Compound & Space group & System & Functional & Remark & Result & experimental value \\
\hline
Au4 K1 Sn2 & I4/mcm & - & GGA-PBE & - & formation energy -0.2 eV per atom & - \\
1T-HfSe2 & P-3m1 & sheet, 1 layer & CHGNet 0.3.0+D3(BJ) (machine-learned potential) & - & cleavage energy 0.4 J/m^2 & - \\
C2 Ca1 Mg1 N4 & C2/m & calcium-site sodium, 1 in 4 & GGA-PBEsol & - & theoretical widest gap in the density of states around E$_F$ 3.639 eV; theoretical gap between the highest occupied and lowest unoccupied levels 0.000 eV & - \\
Br1 I1 Ni1 & - & ultrathin sheet & GGA-PBEsol & doubtful & IP 4.9 eV & - \\
ordered W$_{0.5}$Mo$_{0.5}$O$_2$ & P$\bar{6}$m2 & tungsten-site antimony, 1 in 4 & r²SCAN+rVV10 & doubtful: it includes the strain energy of another functional's geometry & energy of substitution 7.1 eV & - \\
δ′-Ti2N & I41/amd & O substituting for N, 1 in 10 & r²SCAN & - & energy of substitution -1.5 eV & - \\
Mg2SnSiN4 & C2 & Al substituting for Sn, 1 in 4 & GGA-PBE & doubtful & energy of substitution -1.2 eV & - \\
C1 Hf1 N2 Zr2 (001) surface & Immm & 9.8 Å film & GGA-PBE & - & nearest-neighbor distance averaged over all atoms 2.225 Å; geometric slab thickness excluding atomic radii 7.987 Å; min. internuclear distance 2.156 Å & - \\
As2 Fe2 Sr1 (101) surface & I4/mmm & 11.1 Å film & GGA-PBEsol & doubtful & DOS near E$_F$ (about ±0.2 eV) 1.065 states/eV per atom & - \\
ordered SnSe$_{0.5}$Te$_{0.5}$ (11$\bar{2}$0) surface & R$\bar{3}$m & 4.3 Å film & GGA-PBEsol & - & IP 4.8 eV & - \\
ordered Mg$_{0.2}$Zn$_{0.8}$O & C2/m & - & LDA & - & theoretical band gap 1.6 eV & Mg0.2Zn0.8O (wurtzite, P63mc): band gap 3.58 eV (film, 300 K, UV-Vis transmittance and reflectance) \\
Hf2ZrS5Se & Cm & - & HSE06@PBE & - & theoretical direct gap E$_g$,dir 1.863 eV & - \\